Simulation summary

HSE06 run on Hf5Lu2O13 in P1 finished: mean atomic volume = 11.7 Å³/atom
r²SCAN run on Pd2In in I4/mmm finished: mean atomic volume = 16.5 Å³/atom
PBE run on Hf4ReCu3 in Im-3m finished: mean atomic volume = 17.2 Å³/atom
r2SCAN+rVV10 run on YLa2I3 in P6322 finished: mean atomic volume = 31.6 Å³/atom
r²SCAN run on LiCo2BS4 in Pmn21 finished: mean atomic volume = 16.6 Å³/atom
rev-vdW-DF2 run on BNI in Aem2 finished: mean atomic volume = 20.1 Å³/atom
r²SCAN run on Zr2Mg3N3 in I4/mmm finished: mean atomic volume = 14.0 Å³/atom
r2SCAN+rVV10 run on Th3Bi2O7Se2 in P4/nmm finished: mean atomic volume = 17.8 Å³/atom
PBE run on WNb3 in Pm-3n finished: mean atomic volume = 17.9 Å³/atom
r²SCAN run on UCa7Ge8 in Cmm2 finished: mean atomic volume = 24.5 Å³/atom
r2SCAN+U run on Mn3SbO8 in P-421m finished: mean atomic volume = 10.2 Å³/atom
r2SCAN+U run on Tc2MnCaO6 in P42/nmc finished: mean atomic volume = 11.2 Å³/atom
r²SCAN run on GaMn2LiN in P4/mmm finished: mean atomic volume = 12.0 Å³/atom
r²SCAN run on MgCl2O8 in I-4m2 finished: mean atomic volume = 11.7 Å³/atom; vs lab value: MgCl2O8 (P21/c): volume = 12.82 Å³/atom (296 K, diffraction)
r²SCAN run on InBF4 in Pnma finished: mean atomic volume = 15.4 Å³/atom; vs lab value: volume = 16.09 Å³/atom (diffraction)
r²SCAN run on Ac2AlSn in Fm-3m finished: mean atomic volume = 33.2 Å³/atom
r²SCAN run on Ir2Ca2Li in C2/c finished: mean atomic volume = 20.4 Å³/atom
rev-vdW-DF2 run on KAgSe in P4/nmm finished: mean atomic volume = 25.7 Å³/atom; vs lab value: volume = 25.84 Å³/atom (diffraction)
r²SCAN run on Zr2Lu2N in P-3m1 finished: mean atomic volume = 21.0 Å³/atom
r²SCAN run on HgLi2Na2As2 in P63/mmc, no spin finished: mean atomic volume = 24.5 Å³/atom
r2SCAN+rVV10 run on LiCu3TiS4 in P-43m finished: mean atomic volume = 17.9 Å³/atom
r²SCAN run on Co4MnY in P63mc finished: mean atomic volume = 14.0 Å³/atom
r²SCAN run on ScLiRb2F6 in P63mc finished: mean atomic volume = 14.9 Å³/atom
PBE run on Ac2TeI2 in R-3m finished: mean atomic volume = 45.9 Å³/atom